First-principles data

crystal; space group; functional; remark; result; lab value
Si; -; GFN1-xTB (tight binding); -; "VRH shear modulus G 46.97 GPa; Hill-averaged Young's modulus 118.8 GPa; elastic stiffness c11 129.3 GPa; elastic stiffness c12 61.41 GPa; elastic stiffness c44 58.40 GPa; Poisson's ratio (Hill) 0.264"; shear modulus = 64.1 GPa, Young's modulus = 160 GPa (298 K), C11 = 166 GPa (diamond, ultrasonic wave propagation), C12 = 64.98 GPa, C44 = 79.2 GPa (293 K), Poisson's ratio = 0.279
molybdenum oxide MoO₃; P6/mmm, hexagonal; SevenNet-l3i5 (machine-learned potential); -; "VRH shear modulus G 88.92 GPa; Hill-averaged Young's modulus 219.9 GPa; elastic stiffness c11 296.9 GPa; elastic stiffness c12 73.98 GPa; elastic stiffness c13 14.13 GPa; elastic stiffness c33 462.2 GPa"; -
Ti2SiGe; P-6m2; PET-OMat-S (machine-learned potential); -; "VRH shear modulus G 36.56 GPa; Hill-averaged Young's modulus 97.65 GPa; elastic stiffness c11 106.9 GPa; elastic stiffness c12 77.74 GPa; elastic stiffness c13 106.0 GPa; elastic stiffness c33 181.9 GPa"; -
FeCu₅PtNi intermetallic; Amm2, orthorhombic; PET-OMat-S (machine-learned potential); -; "VRH shear modulus G 55.79 GPa; Hill-averaged Young's modulus 149.9 GPa; highest phonon frequency at q = 0 for the cell used in the calculation 251.2 cm-1; formation energy referenced to the P-6m2 phases of Fe₆PtNi and Cu₆PtNi 25.36 meV atom⁻¹; Poisson's ratio (Hill) 0.343; speed of sound (longitudinal, polycrystalline) 4.701 km s⁻¹"; -
TaMo2N3; Pmm2; MACE-MPA-0 (machine-learned potential); -; "VRH shear modulus G 168.8 GPa; Hill-averaged Young's modulus 445.1 GPa; Poisson's ratio (Hill) 0.318"; -
In₂GaAlSb₂As₂; Pmm2, orthorhombic; DFT (r2SCAN); -; "VRH shear modulus G 30.72 GPa; Hill-averaged Young's modulus 77.89 GPa; highest phonon frequency at q = 0 for the cell used in the calculation 322.4 cm-1; Poisson's ratio (Hill) 0.268; empirical-model Hv 4.638 GPa; speed of sound (longitudinal, polycrystalline) 4.315 km s⁻¹"; -
In₂SiGeO₇; Cm, monoclinic; MACE-MPA-0 (machine-learned potential); -; "VRH shear modulus G 51.86 GPa; Hill-averaged Young's modulus 137.2 GPa; highest phonon frequency at q = 0 for the cell used in the calculation 1009 cm-1; formation energy referenced to the C2/m phases of In₂Ge₂O₇ and In₂Si₂O₇ 4.514 meV atom⁻¹; Poisson's ratio (Hill) 0.323; speed of sound (longitudinal, polycrystalline) 6.201 km s⁻¹"; -
tungsten titanium oxide WTiO₄; Cmmm, orthorhombic; PET-MAD-S 1.6 (machine-learned potential); -; "VRH shear modulus G 89.27 GPa; Hill-averaged Young's modulus 238.4 GPa"; -
Ta4NbVC2N4; P3m1; MACE-MPA-0 (machine-learned potential); -; "VRH shear modulus G 110.9 GPa; Hill-averaged Young's modulus 298.4 GPa; elastic stiffness c11 552.1 GPa; elastic stiffness c12 241.9 GPa; elastic stiffness c13 182.8 GPa; elastic stiffness c33 565.2 GPa"; -
CuAu-ordered Ga2SbAs; P-4m2; vdW-DF-cx; doubtful; "VRH shear modulus G 31.99 GPa; Hill-averaged Young's modulus 80.33 GPa; Poisson's ratio (Hill) 0.256; speed of sound (longitudinal, polycrystalline) 4.298 km s⁻¹; S-wave velocity of the polycrystalline material 2.463 km s⁻¹; Debye temperature derived from elastic moduli 273.4 K"; -
Mg5Zn2O7; C2/m; DFT (PBE); -; "VRH shear modulus G 96.65 GPa; Hill-averaged Young's modulus 240.2 GPa; Poisson's ratio (Hill) 0.243"; -
Li4Ga4Al2SnGe; Cm; PET-OMat-S (machine-learned potential); -; "VRH shear modulus G 18.70 GPa; Hill-averaged Young's modulus 49.16 GPa; highest phonon frequency at q = 0 for the cell used in the calculation 304.8 cm-1; formation energy referenced to the P1 phases of Li₂Ga₂AlGe and Li₂Ga₂AlSn 3.954 meV atom⁻¹; Poisson's ratio (Hill) 0.315; speed of sound (longitudinal, polycrystalline) 4.126 km s⁻¹"; -
In₈Te₂Se₃S₃; P3m1, trigonal; PET-OMat-S+D3(BJ) (machine-learned potential); -; "VRH shear modulus G 14.02 GPa; Hill-averaged Young's modulus 35.84 GPa; elastic stiffness c11 61.11 GPa; elastic stiffness c12 23.18 GPa; elastic stiffness c13 13.72 GPa; elastic stiffness c33 33.00 GPa"; -
NaNbSeS; P-6m2, hexagonal; DFT (LDA); -; "VRH shear modulus G 51.65 GPa; Hill-averaged Young's modulus 128.0 GPa; elastic stiffness c11 167.4 GPa; elastic stiffness c12 49.26 GPa; elastic stiffness c13 42.38 GPa"; -
MnFe3; Cmmm; MEAM (force field); -; "VRH shear modulus G 77.10 GPa; Hill-averaged Young's modulus 200.1 GPa; Poisson's ratio (Hill) 0.297; speed of sound (longitudinal, polycrystalline) 5.857 km s⁻¹; S-wave velocity of the polycrystalline material 3.146 km s⁻¹; Debye temperature derived from elastic moduli 458.6 K"; -
hafnium vanadium boride HfVB₄; Immm, orthorhombic; PET-OMAD-S (machine-learned potential); -; "VRH shear modulus G 221.8 GPa; Hill-averaged Young's modulus 507.7 GPa; highest phonon frequency at q = 0 for the cell used in the calculation 863.1 cm-1; formation energy referenced to the P6/mmm phases of HfB₂ and VB₂ 62.71 meV atom⁻¹; Poisson's ratio (Hill) 0.145; speed of sound (longitudinal, polycrystalline) 7.882 km s⁻¹"; -